[rev-vdW-DF2] Pt2SSeTe2 (Pm), +2% biaxial strain in the (001) plane: volume per atom = 22.4 Å³ per atom
[PBEsol] HfZrNbN3 (P-3m1), +3% biaxial strain in the (0001) plane: volume per atom = 11.6 Å³ per atom
[PET-MAD-S 1.6 (machine-learned potential)] hexagonal InGaO3: volume per atom = 11.5 Å³ per atom; vs measured: volume = 11.42 Å³/atom (diffraction)
[PET-OMat-S (machine-learned potential)] Ni4NbGe3 (Pm): volume per atom = 13.6 Å³ per atom
[PBEsol] RuMo2Si6 (P-3m1), at a pressure of 3 GPa: volume per atom = 14.9 Å³ per atom
[PBEsol] LiAlTe2 (R3m): volume per atom = 29.1 Å³ per atom
[PBEsol] Cr3AlN (Pm-3m): volume per atom = 10.8 Å³ per atom
[PBEsol] WRuN (P4/nmm), +1.2% uniaxial strain along [100]: volume per atom = 11.4 Å³ per atom
[PBEsol+D3(BJ)] BiSbSeTe2 (C2/m), 56% unlike-species pairs, C2/m ordering: volume per atom = 29.1 Å³ per atom
[WC] Mg3Sb2 (magnesium antimonide) (P-3m1): volume per atom = 25.7 Å³ per atom; vs measured: volume = 26.18 Å³/atom (diffraction)
[PBEsol] TiNbGe2 (R-3m): volume per atom = 17.2 Å³ per atom
[PBEsol] ordered Ge2.5Si0.5N4 (F-43m), ε_biax = -2% in the (001) plane: volume per atom = 9.4 Å³ per atom